First-principles data

1. silver niobium sulfide Ag₃NbS₄ (space group P4̄3m, #215): GGA-PBE lowest zone-center optical phonon frequency (negative if imaginary) 42.13 cm⁻¹
2. F6 Si1 Tl2 (space group Fm3̄m, #225), (111)-plane biaxial strain: -3%, cell clamped out of plane: GGA-PBEsol lowest zone-center optical phonon frequency (negative if imaginary) 49.62 cm⁻¹, orientationally averaged electronic relative permittivity ε_r,∞ 2.772, directionally averaged long-wavelength refractive index 1.665, refractive index difference n_e − n_o -0.001; vs measured: unstrained F6 Si1 Tl2 (Fm-3m): refractive index 1.546 (powder, at 589 nm, grain immersion in white light)